Simulation summary

When ordered Cd0.8Zn0.2Te (Imm2) is calculated with DFT (PBE), the mean atomic volume is 34 Å³/atom. When Si7P (R-3m) (far configuration) is calculated with PW91, the calculated E_gap (HOMO-LUMO) is 0.000 eV. When a slab model of the (001) surface of MgO (roughly 8 Å in thickness, outermost Mg sites occupied by Zn) is calculated with DFT (PBEsol), the calculated minimum vertical band gap is 2.674 eV. When ordered GaTe0.5S0.5 (P-6m2) is calculated with PET-OMat-S+D3(BJ) (machine-learned potential), the arithmetic mean of the Voigt and Reuss shear moduli is 20.14 GPa, the isotropic Young's modulus in the Voigt–Reuss–Hill (VRH) scheme is 48.42 GPa, the elastic stiffness coefficient c11 is 82.46 GPa, the elastic stiffness coefficient c12 is 20.62 GPa, the elastic stiffness coefficient c13 is 4.49 GPa and the elastic stiffness coefficient c33 is 40.24 GPa. We ran DFT (PBEsol) on the PtNiGeSi (1 1 0) surface (P4mm) (t_film = 4.7 Å) and found that its surface energy per unit area is 0.9 J m⁻². We ran rVV10 on a sheet of SnGeBi4Te8 (P-1) (1 layer) and found that its calculated bandgap is 0.7 eV. We ran DFT-LDA on PbO (P4/nmm) and found that its mean atomic volume is 19 Å³/atom. In the lab, PbO (P4/nmm) shows a volume of 19.65 Å³/atom (30 K, diffraction). When the AlB2-type HfB2 (11-20) surface (P6/mmm) (t_film = 4.7 Å) is calculated with r2SCAN meta-GGA, the vacuum work function is 4.3 eV. In the lab, HfB2 (P6/mmm) shows a work function of 3.85 eV. When BiSbO2Br2 (Imma) is calculated with DFT-LDA (remark: doubtful: it includes the strain energy of another functional's geometry), the formation energy from the elements is -1.4 eV per atom. We ran PBE+D4 on the ordered In0.5Ga0.5As0.5Sb0.5 (11-20) surface (P3m1) (t_film = 6.6 Å) and found that its calculated bandgap is 0.8 eV. When a sheet of Fe2SSe (P4mm) (1 layer) is calculated with PBE+D3(BJ) (remark: doubtful), the average nearest-neighbor distance is 2.191 Å, the thickness excluding van der Waals radii is 2.604 Å and the length of lattice vector a is 3.609 Å. We ran PET-MAD-S 1.6 (machine-learned potential) on the GaBAsSb (11-20) surface (R3m) (t_film = 5.8 Å) and found that its surface energy per unit area is 0.8 J m⁻². We ran rev-vdW-DF2 on a two-dimensional crystal of SnSb2Se2Te2 (R3m) (2-layer slab) (remark: doubtful) and found that its vacuum work function is 4.3 eV. We ran r2SCAN meta-GGA on the InGaNAs (11-20) surface (R3m) (t_film = 5.4 Å) and found that its average nearest-neighbor distance is 2.143 Å, its separation of the film's two opposite outermost atomic planes is 4.788 Å and its shortest interatomic distance d_min is 1.905 Å. When Ca3MgSe4 (Pm-3m) is calculated with DFT-LDA, the calculated bandgap is 1.2 eV. When a neutral In vacancy in InGaTe2 (R-3m) (28-atom cell) is calculated with DFT-LDA, the density of states within about 0.4 eV of the Fermi energy is 0.360 states/eV per atom.